Computed values

Cd4S3Se in Cm, -1.5% biaxial strain in the (001) plane by PBE -> a-axis length 15.43 Å, lattice parameter b 4.183 Å, unit cell dimension c 7.418 Å, D_calc 4.867 g/cm³, mean nearest-neighbour distance 2.571 Å, shortest S nearest-neighbour distance 2.554 Å
KNbH3 in Pm-3m by PBE -> a-axis length 3.984 Å, D_calc 3.546 g/cm³, mean nearest-neighbour distance 2.157 Å, shortest H nearest-neighbour distance 1.992 Å, distance from hydrogen to the furthest atom in its first coordination sphere 1.992 Å
TmDyFe4Ni6 in Pmmm by PBE -> a-axis length 4.025 Å, lattice parameter b 4.780 Å, unit cell dimension c 8.650 Å
Fe5V12Zr2 in R-3m by PBE -> a-axis length 8.618 Å, unit cell dimension c 12.49 Å
Al2LuLaO6 in P-3m1, biaxial ε_∥ = +2.25%, (11-20) plane by r2SCAN -> a-axis length 3.577 Å, unit cell dimension c 11.66 Å, D_calc 6.115 g/cm³, mean nearest-neighbour distance 1.945 Å, shortest Al nearest-neighbour distance 1.801 Å, distance from aluminum to the furthest atom in its first coordination sphere 1.822 Å
cubic BaZrO3 in Pm-3m, +1.2% uniaxial strain along [111] by PBEsol -> a-axis length 4.198 Å, D_calc 6.207 g/cm³, mean nearest-neighbour distance 2.270 Å, shortest Zr nearest-neighbour distance 2.099 Å, distance from zirconium to the furthest atom in its first coordination sphere 2.099 Å, average Poisson strain -0.324 %; vs experiment: unstrained BaZrO3 (cubic perovskite, Pm-3m): a = 4.193 Å; unstrained BaZrO3 (cubic, Pm-3m): density = 6.26 g/cm³ (theoretical (X-ray) density)
HgCdSTe in P3m1 by PBEsol -> a-axis length 4.364 Å, unit cell dimension c 7.173 Å, D_calc 6.634 g/cm³, mean nearest-neighbour distance 2.615 Å, shortest S nearest-neighbour distance 2.544 Å, distance from sulfur to the furthest atom in its first coordination sphere 2.604 Å
ordered Hf0.5Zr0.25Ti0.25O2 in Pm, biaxial ε_∥ = +3%, (010) plane by PBEsol -> a-axis length 5.483 Å, lattice parameter b 3.327 Å, unit cell dimension c 7.798 Å, D_calc 7.526 g/cm³, mean nearest-neighbour distance 2.027 Å, shortest Ti nearest-neighbour distance 1.927 Å
PtPdGeSi in Pm by PBEsol -> a-axis length 5.643 Å, lattice parameter b 3.593 Å, unit cell dimension c 6.079 Å, D_calc 10.84 g/cm³, mean nearest-neighbour distance 2.447 Å, cell angle beta (conventional cell) 90.41 degrees
Na2O in Pn-3m, at 2 GPa by r2SCAN -> a-axis length 4.902 Å, D_calc 1.747 g/cm³, mean nearest-neighbour distance 2.123 Å, avg. NN distance at the Na site (2 neighbors) 2.123 Å; vs experiment: Na2O (Fm-3m) at ambient pressure: density = 2.36 g/cm³
ordered Sr0.5Ca0.5TiO3 in I-42m by PBEsol -> a-axis length 5.405 Å, unit cell dimension c 7.805 Å, D_calc 4.652 g/cm³, mean nearest-neighbour distance 2.057 Å, shortest Ca nearest-neighbour distance 2.427 Å, distance from calcium to the furthest atom in its first coordination sphere 2.703 Å
ordered Sn0.125Si0.875 in Amm2, biaxial ε_∥ = -2%, (001) plane by r2SCAN -> a-axis length 3.864 Å, lattice parameter b 7.739 Å, unit cell dimension c 11.34 Å, D_calc 3.088 g/cm³, mean nearest-neighbour distance 2.363 Å, shortest Sn nearest-neighbour distance 2.492 Å
BiAgZn2O4 in Pmc21, biaxial ε_∥ = +3%, (001) plane by PBEsol -> a-axis length 3.152 Å, lattice parameter b 11.79 Å, unit cell dimension c 6.048 Å, D_calc 7.560 g/cm³, mean nearest-neighbour distance 2.068 Å, shortest O nearest-neighbour distance 2.034 Å
ordered Co2Si0.5Ge0.5 in P-6m2 by PBEsol -> a-axis length 3.898 Å, unit cell dimension c 4.883 Å, D_calc 8.695 g/cm³, mean nearest-neighbour distance 2.300 Å
NbVN2 in P3m1, at p = 10 GPa by r2SCAN -> a-axis length 3.485 Å, unit cell dimension c 12.51 Å, D_calc 6.505 g/cm³, mean nearest-neighbour distance 1.991 Å
GaAgSeS in I212121 by r2SCAN -> a-axis length 5.758 Å, lattice parameter b 5.981 Å, unit cell dimension c 10.71 Å, D_calc 5.197 g/cm³, mean nearest-neighbour distance 2.389 Å, shortest S nearest-neighbour distance 2.301 Å
LiOH in R3m, uniaxially strained by -1.5% along [0001] by PBEsol -> a-axis length 3.411 Å, unit cell dimension c 6.632 Å, D_calc 1.785 g/cm³, mean nearest-neighbour distance 1.296 Å, average Poisson strain 0.205 %; vs experiment: unstrained LiOH (tetragonal, P4/nmm): density = 1.46 g/cm³ (298 K)
Eu2Ni2Tl in P4/mbm by PBE+U -> a-axis length 7.412 Å, unit cell dimension c 4.230 Å
HgCd5S3Se3 in Cm, biaxial ε_∥ = +3%, (001) plane by PBEsol -> a-axis length 16.06 Å, lattice parameter b 4.353 Å, unit cell dimension c 9.691 Å, D_calc 5.589 g/cm³, mean nearest-neighbour distance 2.575 Å, shortest Se nearest-neighbour distance 2.629 Å
InScO3 in R3c, at p = 12 GPa by PBEsol -> a-axis length 5.331 Å, unit cell dimension c 13.97 Å, D_calc 6.018 g/cm³, mean nearest-neighbour distance 2.034 Å, shortest Sc nearest-neighbour distance 2.021 Å, distance from scandium to the furthest atom in its first coordination sphere 2.147 Å
NbS2Cl2 in C2/m, uniaxially strained by -0.8% along [100] by r2SCAN+D3(BJ) -> a-axis length 6.198 Å, lattice parameter b 11.12 Å, unit cell dimension c 6.629 Å, D_calc 3.542 g/cm³, mean nearest-neighbour distance 2.320 Å, shortest S nearest-neighbour distance 2.000 Å; vs experiment: NbS2Cl2 (C2/m): a = 6.278, b = 11.091, c = 6.693 Å (crystal structure determination, on the paper's own axes); unstrained NbS2Cl2 (monoclinic, C2/m): density = 3.45 g/cm³ (X-ray density)
NbYO4 in P2/c, biaxial ε_∥ = +1.6%, (001) plane by PBEsol -> a-axis length 5.173 Å, lattice parameter b 5.482 Å, unit cell dimension c 5.227 Å, D_calc 5.544 g/cm³, mean nearest-neighbour distance 1.973 Å, shortest Y nearest-neighbour distance 2.283 Å; vs experiment: unstrained NbYO4 (β-fergusonite, C2/c): density = 5.57 g/cm³ (calculated from cell)
ordered AlAs0.5Sb0.5 in R3m, biaxial ε_∥ = +1.5%, (0001) plane by PBE -> a-axis length 4.293 Å, unit cell dimension c 20.62 Å, D_calc 3.794 g/cm³, mean nearest-neighbour distance 2.556 Å, shortest Sb nearest-neighbour distance 2.658 Å, distance from antimony to the furthest atom in its first coordination sphere 2.692 Å
CuAgO4 in Amm2, at p = 7.5 GPa by PBEsol -> a-axis length 4.134 Å, lattice parameter b 2.949 Å, unit cell dimension c 9.496 Å, D_calc 6.755 g/cm³, mean nearest-neighbour distance 1.965 Å, shortest Ag nearest-neighbour distance 2.014 Å
NaCl-type NaI, at p = 1 GPa by r2SCAN -> a-axis length 6.340 Å, D_calc 3.907 g/cm³, mean nearest-neighbour distance 3.170 Å, shortest Na nearest-neighbour distance 3.170 Å, distance from sodium to the furthest atom in its first coordination sphere 3.170 Å, change in cell volume -4.873 %; vs experiment: NaI (Fm-3m) at ambient pressure: a = 6.47 Å (298 K), density = 3.67 g/cm³
ordered Hf0.5Zr0.5N in P-6m2 by PBE -> a-axis length 3.172 Å, unit cell dimension c 16.42 Å, D_calc 10.36 g/cm³, mean nearest-neighbour distance 2.280 Å, shortest Zr nearest-neighbour distance 2.287 Å, distance from zirconium to the furthest atom in its first coordination sphere 2.304 Å
CuScS2 in P3m1, uniaxially strained by -2.4% along [0001] by PBEsol -> a-axis length 3.728 Å, unit cell dimension c 5.775 Å, D_calc 4.125 g/cm³, mean nearest-neighbour distance 2.311 Å, shortest S nearest-neighbour distance 2.228 Å, distance from sulfur to the furthest atom in its first coordination sphere 2.520 Å; vs experiment: unstrained CuScS2 (trigonal, P3m1): a = 3.729, c = 6.099 Å
ordered ZrS1.5Te0.5 in Pmn21, biaxial ε_∥ = -1%, (010) plane by rev-vdW-DF2 -> a-axis length 3.559 Å, lattice parameter b 13.14 Å, unit cell dimension c 6.217 Å, D_calc 4.639 g/cm³, mean nearest-neighbour distance 2.577 Å, shortest Te nearest-neighbour distance 2.865 Å
Mo3RuN4 in P63mc, at p = 5 GPa by PBEsol -> a-axis length 5.612 Å, unit cell dimension c 5.657 Å, D_calc 9.578 g/cm³, mean nearest-neighbour distance 2.089 Å, avg. NN distance at the Ru site (6 neighbors) 2.194 Å
ordered GaSb0.25As0.5P0.25 in P-42m, biaxial ε_∥ = +2%, (001) plane by PBE -> a-axis length 5.933 Å, unit cell dimension c 5.695 Å, D_calc 4.817 g/cm³, mean nearest-neighbour distance 2.497 Å, shortest As nearest-neighbour distance 2.528 Å, distance from arsenic to the furthest atom in its first coordination sphere 2.528 Å
TiZrHfN3 in P3m1 by PBEsol -> a-axis length 3.136 Å, unit cell dimension c 7.639 Å, D_calc 9.177 g/cm³, mean nearest-neighbour distance 2.191 Å
ordered In0.5GaAl0.5O3 in R3, biaxial ε_∥ = -1%, (0001) plane by PBE -> a-axis length 5.092 Å, unit cell dimension c 13.75 Å, D_calc 6.087 g/cm³, mean nearest-neighbour distance 1.943 Å, shortest O nearest-neighbour distance 1.903 Å, distance from oxygen to the furthest atom in its first coordination sphere 2.283 Å